crystal & space group & theory & magnetic moment per atom [μB/atom] & measured \\
\hline
Gd1 O4 Ta1 & P2/c, #13 & r2SCAN meta-GGA & 0.0 & Gd1 O4 Ta1 (C2/c): saturation moment per atom = 1.147 μB (powder, saturating magnetisation at 2 K and 9 T) \\
In1 Ir1 Sb1 & F-43m, #216 & r2SCAN meta-GGA & 0.0 & - \\
Cu1 Li3 O8 Rh4 & R-3m, #166 & r2SCAN meta-GGA & 0.0 & - \\
MnSbO4 & I41md & r2SCAN meta-GGA & 0.7 & - \\
Mn2HF3 & Cc & r2SCAN+U & 0.0 & - \\
Lu1 S6 Tl1 Zr1 & Pmmm, #47 & r2SCAN+rVV10 & 0.0 & - \\
As2 S11 Si4 & Cm, #8 & r2SCAN meta-GGA & 0.0 & - \\
Cu2 O6 Tc1 Zn1 & P1, #1 & r2SCAN meta-GGA & 0.1 & - \\
YAl3Si & P3m1 & DFT (PBE) & 0.0 & - \\
B1 Co2 Ni2 & Ibam, #72 & r2SCAN meta-GGA & 0.8 & - \\
RaSnCl6 & R-3m & r2SCAN+rVV10 & 0.0 & - \\
Gd6 Sb1 Sn1 & Fm-3m, #225 & r2SCAN meta-GGA & 6.1 & - \\
K2 O4 Si1 Zn1 & I-4, #82 & r2SCAN+U & 0.0 & - \\
C2 Cr1 La1 & P4/nmm, #129 & r2SCAN meta-GGA & 0.0 & - \\
Rb2TiTaTe6 & P2/c & DFT (PBEsol) & 0.0 & - \\
BaSeO4 & Pnma & r2SCAN meta-GGA & 0.0 & - \\